Simulation summary

tetragonal BiOCl (space group P4/nmm, no. 129); PBE+D3(BJ); length of lattice vector a 3.907 Å; c-axis lattice parameter 7.328 Å; mass per unit volume 7.730 g/cm^3; nearest-neighbor distance averaged over all atoms 2.576 Å; minimum first-shell distance around O 2.331 Å; maximum distance from O to its first-shell neighbors 2.331 Å; vs experiment: a = 3.898, c = 7.395 Å (tetragonal), density 7.72 g/cm³ (288 K)
trigonal ordered Ge0.25Si0.75O2 (space group P3, no. 143); MACE-MPA-0 (machine-learned potential); cell volume per atom 17 Å3/atom
Ge3Si13 (space group Pm); GGA-PBE; hole eff. mass (directional harmonic avg.) 0.186 m_e
rhombohedral ordered Ge1.5Si1.5N4 (space group R3, no. 146), +1.5% [0001] uniaxial strain; GGA-PBEsol; E(ε) − E(0) 2.915 meV atom⁻¹; uniaxial stress σ (positive in tension) 6.140 GPa
hexagonal YRu3Si2 (space group P6/mmm, no. 191), biaxially strained by -0.5% in the (11-20) plane; GGA-PBEsol; density of states within about 0.2 eV of the Fermi energy 0.901 states/eV per atom; E(ε) − E(0) 0.802 meV atom⁻¹; average of the two in-plane principal stresses (tension taken as positive) -1.686 GPa
trigonal CdSc4Te7 (space group P-3m1, no. 164); r²SCAN; electron band mass 2.25 m_e
orthorhombic In3P2As (space group C222, no. 21), +0.5% [010] uniaxial strain; GFN1-xTB (tight binding); E(ε) − E(0) 0.081 meV atom⁻¹; uniaxial stress σ (positive in tension) 0.197 GPa
orthorhombic LiNbO3 (space group Cmcm, no. 63); GGA-PBE; heat of formation -2.5 eV/atom; vs experiment: LiNbO3 (R3c): formation enthalpy -1338 kJ/mol
cubic perovskite LaScO3; r²SCAN (remark: doubtful: it includes the strain energy of another functional's geometry); heat of formation -3.7 eV/atom
cubic NiSiC (space group F-43m, no. 216); r²SCAN; density of states within about 0.2 eV of the Fermi energy 0.270 states/eV per atom; average vF 4.883 10⁵ m/s
Ga2NP (space group P3m1); r²SCAN; mass per unit volume 4.898 g/cm^3; nearest-neighbor distance averaged over all atoms 2.070 Å; length of lattice vector a 3.517 Å; c-axis lattice parameter 5.838 Å; avg. 1NN shell distance (Ga site) 2.068 Å
1T-TiSe2, 6 GPa; optB88-vdW; cell volume per atom 20 Å3/atom; vs experiment: TiSe2 (P-3m1) at ambient pressure: volume 21.60 Å³/atom (diffraction)
trigonal InGaNSb (space group P3m1, no. 156); PET-OMAD-S (machine-learned potential); Hill-averaged shear modulus GH 17.83 GPa; Hill Young's modulus EH 49.18 GPa; elastic stiffness c11 98.09 GPa; elastic stiffness c12 64.38 GPa; elastic stiffness c13 38.42 GPa; elastic stiffness c33 130.8 GPa
cubic NaCsGeBr6 (space group F-43m, no. 216); PET-MAD-S 1.6 (machine-learned potential) (remark: without LO-TO splitting); highest phonon wavenumber at q = 0 (without LO–TO splitting) 210 cm^-1
cubic perovskite PbTiO3; GW (G0W0@LDA); calculated bandgap 2.8 eV
trigonal LaTiO3 (space group P3m1, no. 156); GGA-PBE; heat of formation -2.9 eV/atom
monoclinic NaFeO2 (space group C2/m, no. 12), biaxially strained by +0.8% in the (100) plane; AM05; net magnetic moment μ 0.0 μB per atom; vs experiment: unstrained NaFeO2 (R-3m): saturation moment per atom 1.25 μB (in a saturating field, pulsed-field magnetization to 25 T)
Li2VCrO4 (space group C2/m), -3% uniaxial strain along [001]; PET-OMat-S (machine-learned potential); cell volume per atom 9 Å3/atom
rhombohedral In2GaAl2P5 (space group R3m, no. 160), +3.6% [1-100] uniaxial strain; r²SCAN (remark: without LO-TO splitting); highest phonon wavenumber at q = 0 (without LO–TO splitting) 456 cm^-1
Ta3WS8 (space group Imm2); PBE+D3(BJ); mass per unit volume 7.510 g/cm^3; nearest-neighbor distance averaged over all atoms 2.443 Å; length of lattice vector a 3.266 Å; lattice constant b 23.47 Å; c-axis lattice parameter 5.671 Å; average W-site bond length (6 nearest neighbors) 2.425 Å
Cd3PAs (space group P-6m2); GGA-PBEsol; density of states within about 0.2 eV of the Fermi energy 0.096 states/eV per atom
trigonal ordered InSe0.75S0.25 (space group P3m1, no. 156); PBE+D3(BJ); softest optical mode frequency at q = 0 (negative if unstable) 17.79 cm^-1
anatase-type SnO2 (space group I41/amd), at 9 GPa; DFT-LDA; electron band mass 0.24 m_e; vs experiment: SnO2 (P42/mnm) at ambient pressure: electron mass 0.3 m_e (density-of-states)
hexagonal ZnS; PBEsol+D3; incompressibility 94 GPa; vs experiment: bulk modulus 76 GPa (single crystal)